Simulation summary

hexagonal close-packed titanium was studied in PBEsol (remark: without LO-TO splitting), where its highest phonon wavenumber at q = 0 (without LO–TO splitting) equals 192 1/cm. Within PBE, Ruddlesden-Popper barium orthoplumbate (at 5 GPa) (remark: without LO-TO splitting) is found to have a highest phonon wavenumber at q = 0 (without LO–TO splitting) of 583 1/cm. Within WC, ordered AlP0.5As0.5 (R3m, #160) (remark: without LO-TO splitting) is found to have a highest phonon wavenumber at q = 0 (without LO–TO splitting) of 422 1/cm. A freestanding sheet of BrNZn2 was studied in PET-OMat-S (machine-learned potential) (remark: without LO-TO splitting), where its highest phonon wavenumber at q = 0 (without LO–TO splitting) equals 580 1/cm. Within LDA, ZrAs (Fm-3m) (remark: without LO-TO splitting) is found to have a highest phonon wavenumber at q = 0 (without LO–TO splitting) of 247 1/cm. A freestanding sheet of molybdenum(IV) telluride (MoTe2) (-1% biaxial strain in its plane) was studied in MACE-MPA-0 (machine-learned potential) (remark: without LO-TO splitting), where its highest phonon wavenumber at q = 0 (without LO–TO splitting) equals 272 1/cm. Within PBEsol+D3(BJ), CCa3S (Pm-3m, #221) (remark: without LO-TO splitting) is found to have a highest phonon wavenumber at q = 0 (without LO–TO splitting) of 419 1/cm. Within PBE, Al4AsIn4P4Sb3 (R3m, #160) (-0.5% biaxial strain in the (0001) plane) (remark: without LO-TO splitting) is found to have a highest phonon wavenumber at q = 0 (without LO–TO splitting) of 407 1/cm. cadmium(II) telluride (CdTe) (Fm-3m, #225) (on the lattice of MnTe) was studied in PBE (remark: without LO-TO splitting), where its highest phonon wavenumber at q = 0 (without LO–TO splitting) equals 137 1/cm. When unstrained CdTe (F-43m) is measured, the highest zone-centre phonon is 141 cm⁻¹ (Raman scattering). Within PET-OMat-S (machine-learned potential), CrFe3 (R-3m, #166) (remark: not the ground state; without LO-TO splitting) is found to have a highest phonon wavenumber at q = 0 (without LO–TO splitting) of 244 1/cm. ordered SnTe0.5S0.5 (P4/mmm, #123) (on the lattice of Pb2TeS) was studied in MACE-MPA-0 (machine-learned potential) (remark: without LO-TO splitting), where its highest phonon wavenumber at q = 0 (without LO–TO splitting) equals 84 1/cm. CuH2KO2 (C2, #5) was studied in LDA (remark: without LO-TO splitting), where its highest phonon wavenumber at q = 0 (without LO–TO splitting) equals 3400 1/cm. Within optB88-vdW, diamond-cubic Ge (Fd-3m) (remark: without LO-TO splitting) is found to have a highest phonon wavenumber at q = 0 (without LO–TO splitting) of 264 1/cm. Experimentally, Ge (Fd-3m) has a highest zone-centre phonon of 300 cm⁻¹ (at room temperature, by Raman spectroscopy, on intrinsic Ge). A freestanding sheet of ordered GaSe0.5S0.5 was studied in MACE-MPA-0 (machine-learned potential) (remark: without LO-TO splitting), where its highest phonon wavenumber at q = 0 (without LO–TO splitting) equals 301 1/cm. cubic potassium silicofluoride (+3% biaxial strain in the (001) plane, other dimensions held) was studied in PBE (remark: without LO-TO splitting), where its highest phonon wavenumber at q = 0 (without LO–TO splitting) equals 696 1/cm. In experiments on unstrained K2SiF6 (cubic, Fm-3m), the highest zone-centre phonon is 722 cm⁻¹ (powder, infrared and INS). ordered NbS1.5Te0.5 (Pmn21, #31) was studied in PBE+D3(BJ) (remark: without LO-TO splitting), where its highest phonon wavenumber at q = 0 (without LO–TO splitting) equals 388 1/cm.